Computed values

1. TiSnS4 in No. 156, +2% biaxial strain in the (0001) plane, other dimensions held: PBE+D3(BJ) calculated E_g (direct) 0.504 eV
2. TaTiC2 in P4/mmm, +0.8% uniaxial strain along [100]: LDA density of states within about 0.2 eV of the Fermi energy 0.298 states/eV per atom, Fermi-surface average of v_F 6.906 10⁵ m/s
3. TiSi2 in Fm-3m: AM05 net spin moment 0.06 μB/atom
4. Be3InPBi2 in P-6m2: MACE-MPA-0 (machine-learned potential) (remark: doubtful: it relaxed to a cell whose proportions differ from the given one's by over 8%) E_f 0.18 eV per atom
5. B2 YZn in Pm-3m: PBEsol Drude plasma energy ħω_p averaged over directions 4.169 eV, ρ_0λ averaged over transport directions 10.02 10⁻¹⁶ Ω m²
6. ZrTi5 in No. 187: PBEsol unit cell dimension a 2.943 Å, lattice constant c 14.13 Å, calculated density 5.179 g cm⁻³, mean nearest-neighbour distance 2.835 Å, shortest center-to-vertex distance in the Ti coordination polyhedron 2.807 Å, longest Ti–X distance (X = first-shell neighbor) 3.066 Å
7. CoNiAl2 in No. 123, at 4.5 GPa: PBE calculated energy band gap 0.00 eV
8. AgSn in No. 156: r2SCAN Fermi-surface average of v_F 11.61 10⁵ m/s
9. InGaAlSb3 in No. 156: LDA (remark: doubtful) c44 25.17 GPa, Poisson's ratio (Hill) 0.289, theoretical Vickers hardness (H_v, empirical model) 3.853 GPa, longitudinal wave speed c_L in a polycrystal 4.017 km/s, aggregate shear-wave velocity V_S 2.188 km/s, θ_D from elastic constants 234.0 K
10. B3P2As in I-4m2, +1% uniaxial strain along [100], other dimensions held: MACE-MPA-0+D3(BJ) (machine-learned potential) strain energy per atom 1.256 meV atom⁻¹, uniaxial normal stress (compression negative) 3.294 GPa
11. 4H-stannic sulfide in No. 186: HSE06 calculated E_g (direct) 2.270 eV; vs measured: SnS2 (P-3m1): smallest direct gap = 2.88 eV (optical measurement)
12. Hf4PtZn in No. 12: r2SCAN calculated energy band gap 0.00 eV
13. InGa3N2As2 in Amm2: LDA E_f -0.15 eV per atom
14. GaAlBi2 in No. 156, -1.5% uniaxial strain along [0001]: PBE atomic volume 33.0 Å^3/atom
15. ThCr2Si2-type BaRu2As2 in I4/mmm: LDA density of states within about 0.2 eV of the Fermi energy 0.369 states/eV per atom
16. Cd2SSe in No. 160, +1% biaxial strain in the (0001) plane: PBEsol ε_⊥ (normal to the (0001) plane) -0.890 %
17. ScInN2 in R-3m: PBE lowest zone-centre optic mode frequency (negative when imaginary) 123.8 cm⁻¹, mean electronic dielectric constant ε_∞ 9.254
18. SnSi5C6 in P3m1, +4.5% uniaxial strain along [0001]: GFN1-xTB (tight binding) atomic volume 12.0 Å^3/atom
19. CdHf5 in P-62m: rSCAN (remark: doubtful: it includes the strain energy of another functional's geometry) E_f 0.04 eV per atom
20. Mn6RuPtN2 in No. 123, -1.5% biaxial strain in the (001) plane: PBEsol (remark: doubtful) atomic volume 10.6 Å^3/atom
21. MgCdZnTe3 in P3m1, -0.5% biaxial strain in the (0001) plane: PBE m_e* 0.10 m_e
22. YAlO3 in R32, at 2 GPa: MACE-MPA-0 (machine-learned potential) atomic volume 11.6 Å^3/atom; vs measured: YAlO3 (P63/mmc) at ambient pressure: volume = 12.34 Å³/atom (diffraction)
23. PbSiSb2 in No. 160, at 1 GPa: LDA atomic volume 28.2 Å^3/atom
24. Co2PtAl2 in No. 139: LAK (remark: doubtful: it includes the strain energy of another functional's geometry) E_f -0.56 eV per atom